LaTiAl<sub>2</sub>O<sub>6</sub> (P-3m1, No. 164) / DFT-PBE / density of states within about 0.2 eV of the Fermi level: 0.366 states/eV per atom / spin polarisation near the Fermi level: 99.83 % / largest spin moment on one atom: 0.890 μB
Co3Cu3Sn2 (Amm2), -1.5% biaxial strain in the (001) plane / DFT-PBEsol / lattice constant a: 4.162 Å / lattice constant b: 5.259 Å / lattice constant c: 9.304 Å / density: 9.864 g/cm³ / mean distance to the nearest neighbour: 2.521 Å / shortest distance from Sn to its first shell of neighbours: 2.606 Å
Ti<sub>4</sub>Ni<sub>3</sub>P<sub>8</sub> (P-4m2, No. 115) / PET-OMat-S (machine-learned potential) / elastic constant C44: 85.80 GPa
Sn<sub>2</sub>HfZrO<sub>6</sub> (P4/mmm, No. 123), at the lattice parameters of Pb<sub>2</sub>HfZrO<sub>6</sub> / DFT (r2SCAN) / mean distance to the nearest neighbour: 2.240 Å / mean distance from the Sn site to its 12 nearest neighbours: 2.932 Å
ZrSnS<sub>3</sub>Se (P3m1, No. 156), [1-100] axis strained uniaxially by -0.75% / PBE+D3(BJ) / lattice constant a: 3.660 Å / lattice constant c: 11.65 Å / density: 4.709 g/cm³ / mean distance to the nearest neighbour: 2.583 Å / shortest distance from S to its first shell of neighbours: 2.545 Å / longest distance from S to its first shell of neighbours: 2.586 Å
Hf<sub>2</sub>TiIrSi<sub>4</sub> (Pm, No. 6) / rSCAN / density of states within about 0.2 eV of the Fermi level: 0.418 states/eV per atom
LiAgF<sub>3</sub> (R3c, No. 161) / DFT-PBE / volume: 13.2 Å³ per atom
Mg3ZnO4 (Pm-3m) / RPBE / formation energy: -2.40 eV per atom
Mg4As2S (P3m1), P3m1 order with 50% unlike pairs / DFT-PBE / volume: 27.6 Å³ per atom
HfSnSe<sub>4</sub>, two-dimensional crystal / revPBE / work function: 5.61 eV
Si<sub>3</sub>GeSn<sub>2</sub> (I-4m2, No. 119) / HSE06@PBE / calculated band gap: 0.81 eV
hcp platinum (P6<sub>3</sub>/mmc, No. 194) / rev-vdW-DF2 / volume: 15.5 Å³ per atom [experiment: Pt (Fm-3m): volume 15.09 Å³/atom (diffraction)]
Mg<sub>2</sub>Sn<sub>3</sub>S<sub>4</sub>Se (Imm2, No. 44) / DFT-PBEsol / density: 4.615 g/cm³ / mean distance to the nearest neighbour: 2.701 Å / lattice constant a: 3.896 Å / lattice constant b: 5.668 Å / lattice constant c: 19.94 Å / mean distance from the Sn site to its 6 nearest neighbours: 2.863 Å
h-boron nitride, (0001)-plane biaxial strain: +2.4%, cell clamped out of plane / non-SCC DFTB+LJ (tight binding) / mean electron effective mass: 0.62 electron masses
TiS (titanium monosulphide) (P6<sub>3</sub>/mmc, No. 194), [0001] axis strained uniaxially by -0.5% / DFT-PBE / lattice constant a: 3.264 Å / lattice constant c: 6.432 Å / density: 4.474 g/cm³ / mean distance to the nearest neighbour: 2.477 Å / shortest distance from Ti to its first shell of neighbours: 2.477 Å / longest distance from Ti to its first shell of neighbours: 2.477 Å [experiment: unstrained TiS (NiAs type, P63/mmc): a = 3.299, c = 6.38 Å (298 K); unstrained TiS (P63/mmc): density 4.57 g/cm³ (x-ray)]
CdZnO<sub>2</sub> (P4/mmm, No. 123) / DFT-PBE (remark: doubtful) / density of states within about 0.2 eV of the Fermi level: 0.044 states/eV per atom